DFT results

- orthorhombic barium disilicide, at a pressure of 6 GPa: DFT (PBEsol) volume per atom 24.5 Å³ per atom; vs lab value: BaSi2 (Pnma) at ambient pressure: volume = 29.03 Å³/atom (diffraction)
- Rb2Na3Br5 [#12], uniaxial strain ∥ [001]: -0.5%: DFT (PBEsol) volume per atom 31.8 Å³ per atom
- Al8As3Sb5 [#160], at a pressure of 4 GPa: DFT (PBEsol) volume per atom 25.3 Å³ per atom
- YZnAl [P63/mmc]: BEEF-vdW volume per atom 20.9 Å³ per atom
- BaBiLiSSe2 [Cmcm]: DFT (PBEsol) volume per atom 25.6 Å³ per atom
- Si2H2Cl4 [P21/c], +1% uniaxial strain along [001]: r2SCAN+rVV10 volume per atom 22.7 Å³ per atom
- Ti2CuAl [#11]: DFT (r2SCAN) volume per atom 15.2 Å³ per atom
- silica [#141]: hybrid DFT (HSE06) volume per atom 8.5 Å³ per atom; vs lab value: SiO2 (P3121): volume = 12.62 Å³/atom (diffraction)
- CoRh3Bi4P4 [#1], -2% biaxial strain parallel to (100): CHGNet 0.3.0 (machine-learned potential) volume per atom 19.7 Å³ per atom
- W4S4Te3Se [#8], uniaxial strain ∥ [010]: -0.8%: rev-vdW-DF2 volume per atom 20.8 Å³ per atom
- Ba3Ti2O7 [#44]: DFT (r2SCAN) volume per atom 14.3 Å³ per atom
- Sr3RhC3P2N [#6]: SevenNet-l3i5 (machine-learned potential) volume per atom 23.0 Å³ per atom
- CsMg4SbAs2 [#123], -1% biaxial strain parallel to (100): DFT (PBEsol) volume per atom 27.6 Å³ per atom
- PbCd2SnSe4 [Pmmm]: mBEEF volume per atom 25.8 Å³ per atom
- Mn2CoPd3 [#65]: SevenNet-l3i5 (machine-learned potential) volume per atom 14.5 Å³ per atom
- Zr4Ir2Co [R-3m], at 4 GPa: DFT (r2SCAN) volume per atom 18.9 Å³ per atom
- InBiS2 [R-3m], +2.4% biaxial strain in the (0001) plane: MACE-MPA-0 (machine-learned potential) volume per atom 27.1 Å³ per atom
- Ag2Te2Se [#12], -4.5% biaxial strain parallel to (001): DFT (r2SCAN) volume per atom 25.3 Å³ per atom
- Pb2LaNbO6 [#12]: DFT (r2SCAN) volume per atom 15.6 Å³ per atom
- LaZn2GaAl [Imm2], +0.5% biaxial strain in the (001) plane: DFT (PBEsol) volume per atom 19.3 Å³ per atom
- Sr2MgPd4Sb3 [P-4m2], +3.6% biaxial strain in the (100) plane: DFT (r2SCAN) volume per atom 23.8 Å³ per atom
- NaZr3O6 [#8]: SevenNet-l3i5 (machine-learned potential) volume per atom 13.4 Å³ per atom
- EuCu2Si2 [#139], at a pressure of 16 GPa: DFT (PBEsol) volume per atom 14.2 Å³ per atom
- WNi2Zn3 [#123]: DFT (PBEsol) volume per atom 12.5 Å³ per atom